First-principles data

Task: estimate the DFT-r2SCAN result for Rb4As2S5(001) surface in Cc (remark: perhaps lowered by a distortion).
Answer: γ_surf 0.21 J m⁻²

Q: What does DFT-r2SCAN give for Ruddlesden-Popper Ca3Ru2O7(100) surface?
A: The vacuum work function is 2.58 eV.

Q: What does DFT-r2SCAN give for L12 Fe3Ge?
A: The density is 8.11 g cm⁻³, the decomposition energy (negative if stable) is -17 meV per atom, the cohesion energy is 4.54 eV per atom and the electronic density of states at the Fermi level N(EF) is 0.35 per eV per atom.

In the lab, RbBr (Fm-3m) shows a band gap of 7.5 eV (at an uncertain temperature).
Q: What does DFT-HSE06 give for rock-salt RbBr in Fm-3m?
A: The calculated smallest direct band-gap energy Eg,dir is 5.44 eV.

Q: What does r2SCAN+rVV10 give for Gd(C6H4O3N)(SO4)·2H2O(10-1) surface in P-1 (remark: perhaps lowered by a distortion)?
A: The γ_surf is 0.38 J m⁻².

Q: What does DFT-HSE06 give for CsY2CuSe4 in Cmcm?
A: The calculated smallest direct band-gap energy Eg,dir is 1.94 eV.

Task: estimate the DFT-r2SCAN result for Ti4MoN4(001) surface in I4/m.
Answer: vacuum work function 3.02 eV

Task: estimate the DFT-r2SCAN result for brizziite (NaSbO3).
Answer: compression modulus 85 GPa

Q: What does DFT-r2SCAN give for Lu2MnSn2 in P4/mbm?
A: The volume is 23.8 A^3/atom.

Task: estimate the r2SCAN+rVV10 result for Ni(N2H5)2(SO4)2 in P-1.
Answer: magnetic moment per atom 0.00 μB/atom

Q: What does r2SCAN+rVV10 give for ZrCl4(121) surface in P2/c?
A: The γ_surf is 0.18 J m⁻².

Q: What does DFT-r2SCAN give for Rb3NaRu2O8 in P-3m1?
A: The largest local moment is 0.78 Bohr magnetons, the saturation magnetization is 0.00 T and the energy advantage of parallel spin alignment over the best alternative arrangement is -5 meV per magnetic atom.